Compound	Symmetry	System	measured	Theory	Remark	E_vac − E_VBM [eV]
As	-	sheet	-	HSEsol	doubtful: the cell's symmetry or starting geometry may have kept it from a lower structure	4.43
ZrCoBi(110) surface	F-43m, cubic	4.4 Å film	-	GGA-PBEsol	-	3.96
GaAlP2(11-20) surface	P3m1, trigonal	7.8 Å film	-	GGA-PBE	-	5.70
orthorhombic-I HfO2	Pbca	(001) surface, 5.0 Å film	-	vdW-DF-C09	-	7.33
Bi3Sb5S6Se6	-	sheet	-	r2SCAN+rVV10	doubtful	5.53
CdZnSeTe	R3m	(11-20) surface, 6.6 Å film	-	GGA-PBE	-	5.47
GeS(11-20) surface	R3m, rhombohedral	3.8 Å film	GeS (orthorhombic (GeS-type, Pnma)): ionisation energy = 5.7 eV (photoemission)	RPBE	-	4.85
BaNCSCl(010) surface	P21/m, monoclinic	6.9 Å film	-	GGA-PBEsol	-	5.42
In2Ga2AlAs5	R3m	(11-20) surface, 6.2 Å film	-	GGA-PBEsol	-	5.07
β-TaNO(001) surface	-	5.2 Å film	-	HSE06@PBE	-	7.11
Sr4MgZnN4(100) surface	Cmmm, orthorhombic	10.8 Å film	-	GGA-PBEsol	-	3.12
Mg3Zn2HgO6(100) surface	C2, monoclinic	4.9 Å film	-	PBE+U+D3(BJ)	-	5.86
In2SbAs(010) surface	Cm, monoclinic	6.7 Å film	-	r2SCAN meta-GGA	-	4.92
Mg2CdZnO4(010) surface	Cm, monoclinic	5.1 Å film	-	r2SCAN meta-GGA	-	5.82
stishovite (SiO2)	P42/mnm	(100) surface, 10.5 Å film	SiO2 (amorphous): ionisation energy = 9.4 eV	HSEsol	-	10.04
InAs	-	(110)-oriented film, about 9 Å thick, with P for the outermost As	-	HSE06@PBE	doubtful: the k-mesh, or the interpolation on it, may be too coarse	5.45
CdHgZn2S4(11-20) surface	P3m1, trigonal	7.9 Å film	-	HSE06@PBE	-	6.64
In2TeSe	R3m, rhombohedral	2D form, 2 layers	-	PBE+D3(BJ)	doubtful	5.07
InGaTe5(100) surface	I-4, tetragonal	7.9 Å film	-	HSE06@PBE	-	5.71
BiSbSeTe2	-	2D form	-	HSE06 hybrid DFT	doubtful	5.38
B1 ZnO(001) surface	-	10.8 Å film	ZnO (P63mc): ionisation energy = 7.3 eV (n-type, depends on adsorbed gases)	PBEsol+D3	-	4.84
AlBN2	Cm	(010) surface, 4.0 Å film	-	HSE06@PBE	-	5.68
CuGaSSe(010) surface	Cc, monoclinic	7.7 Å film	-	HSE06 hybrid DFT	-	5.98
Sb6SSe4Te4	-	2D form	-	GGA-PBEsol	doubtful	5.26
BiTeCl	P63mc	sheet, 3 layers	-	r2SCAN+D3(BJ)	doubtful	7.09
CdZnS2	-	(11-20)-oriented film, about 8 Å thick (on the ordered crystal's own axes), with Te for the outermost S	-	GGA-PBEsol	-	5.83
Ga2AlAs2Sb(11-20) surface	P3m1, trigonal	4.2 Å film	-	HSE06 hybrid DFT	-	5.64
InGaS2	P63mc, hexagonal	2D form, 4 layers	-	HSE06+D3(BJ)	doubtful	6.81
CuPt-ordered InGaP2	R3m	(11-20) surface, 4.0 Å film	-	DFT-LDA	-	5.74
Ga2InP2As(010) surface	Imm2, orthorhombic	12.0 Å film	-	r2SCAN meta-GGA	-	5.27
SrBi2O6(11-20) surface	P-31m, trigonal	5.6 Å film	-	HSE06 hybrid DFT	-	8.22
Pb2SnSe2Te	Imm2	(100) surface, 8.7 Å film	-	GGA-PBEsol	-	4.47